BiSbO3 (P21/c) / HSE06 / calculated smallest direct band-gap energy E_g,dir: 3.37 eV / calculated SOC-corrected band gap: 3.22 eV
monoclinic InTe (#10) / HSE06 / calculated smallest direct band-gap energy E_g,dir: 1.50 eV / calculated SOC-corrected band gap: 1.39 eV; vs experiment: InTe (tetragonal TlSe-type, I4/mcm): band gap = 0.4 eV (77 K, scanning tunnelling spectroscopy)
monoclinic Na4Ni5Nb2O12 (#3) / r2SCAN+U / calculated smallest direct band-gap energy E_g,dir: 2.32 eV / calculated SOC-corrected band gap: 2.28 eV
stannite-type CuZn2GaS4 / HSE06 / calculated smallest direct band-gap energy E_g,dir: 2.58 eV / calculated SOC-corrected band gap: 2.57 eV / ρ: 4.18 g/cm3 / formation energy ΔE_cp relative to the most competing phases: 2 meV/atom
rhombohedral HfV(PO4)3 (#148) / HSE06 / calculated smallest direct band-gap energy E_g,dir: 2.91 eV
triclinic Ag3Al5S9 (#1) / HSE06 / calculated smallest direct band-gap energy E_g,dir: 2.92 eV
monoclinic GeS (#11) / HSE06 / calculated smallest direct band-gap energy E_g,dir: 1.00 eV / calculated SOC-corrected band gap: 0.79 eV; vs experiment: GeS (Pnma): smallest direct gap = 1.59 eV (single crystal, 295 K, photoreflectance), band gap = 1.8 eV (300 K)
orthorhombic LiBaYS3 (#63) / HSE06 / calculated smallest direct band-gap energy E_g,dir: 2.94 eV / calculated SOC-corrected band gap: 2.74 eV
trigonal Bi2CdO6 (#150) / HSE06 / calculated smallest direct band-gap energy E_g,dir: 0.96 eV
hexagonal HgWS2 (#187) / HSE06 / calculated smallest direct band-gap energy E_g,dir: 0.07 eV / calculated SOC-corrected band gap: 0.06 eV
orthorhombic Mg3GeTa6O20 (#35) / HSE06 / calculated smallest direct band-gap energy E_g,dir: 4.38 eV / ρ: 7.69 g/cm3 / formation energy ΔE_cp relative to the most competing phases: 26 meV/atom
In2Si2O7 (C2/m) / HSE06 / calculated smallest direct band-gap energy E_g,dir: 4.79 eV
KGe5P7 (P2/m) / HSE06 / calculated smallest direct band-gap energy E_g,dir: 0.87 eV
TaSi4N7 (P63mc) / r2SCAN / calculated smallest direct band-gap energy E_g,dir: 2.18 eV
triclinic Rb3NbTeS3 (#1) / HSE06 / calculated smallest direct band-gap energy E_g,dir: 2.56 eV
tetragonal CsTaWO6 (#91) / HSE06 / calculated smallest direct band-gap energy E_g,dir: 4.46 eV
tetragonal RbGdTiO4 (#113) / HSE06 / calculated smallest direct band-gap energy E_g,dir: 4.00 eV
monoclinic Dy2Pt2O7 (#4) / HSE06 (remark: 4f levels left out) / calculated smallest direct band-gap energy E_g,dir: 1.79 eV
orthorhombic AgHIF (#36) / HSE06 / calculated smallest direct band-gap energy E_g,dir: 2.96 eV / calculated SOC-corrected band gap: 2.70 eV
tetragonal Cs2NaGdHF5 (#107) / HSE06 / calculated smallest direct band-gap energy E_g,dir: 5.75 eV
tetragonal TlLaMgTeO6 (#129) / HSE06 / calculated smallest direct band-gap energy E_g,dir: 4.44 eV / calculated SOC-corrected band gap: 2.98 eV
orthorhombic SnGeSeS (#26) / HSE06 / calculated smallest direct band-gap energy E_g,dir: 1.12 eV / calculated SOC-corrected band gap: 0.75 eV
monoclinic ordered SbTe0.5Se1.5 (#11) / HSE06 / calculated smallest direct band-gap energy E_g,dir: 0.53 eV / calculated SOC-corrected band gap: 0.39 eV
rhombohedral Ca2ScTaO6 (#146) / HSE06 / calculated smallest direct band-gap energy E_g,dir: 5.82 eV
orthorhombic AgCuGaAlS4 (#17) / HSE06 / calculated smallest direct band-gap energy E_g,dir: 2.54 eV
CuTcO4 (I-4) / HSE06 / calculated smallest direct band-gap energy E_g,dir: 1.99 eV / calculated SOC-corrected band gap: 1.88 eV
orthorhombic CsRbBa2Hf2Ta2O12 (#38) / HSE06 / calculated smallest direct band-gap energy E_g,dir: 3.46 eV
triclinic Lu2HfS5 (#2) / HSE06 / calculated smallest direct band-gap energy E_g,dir: 2.82 eV / calculated SOC-corrected band gap: 2.57 eV
m-LaVO4 / HSE06 / calculated smallest direct band-gap energy E_g,dir: 5.25 eV / calculated SOC-corrected band gap: 5.15 eV; vs experiment: band gap = 3.5 eV (monoclinic monazite, powder)
Cu3WO6 (Pa-3) / HSE06 / calculated smallest direct band-gap energy E_g,dir: 3.50 eV
tetragonal Cs2LiAlAs2 (#115) / HSE06 / calculated smallest direct band-gap energy E_g,dir: 1.15 eV
monoclinic CrTi4O11 (#11) / HSE06 / calculated smallest direct band-gap energy E_g,dir: 2.76 eV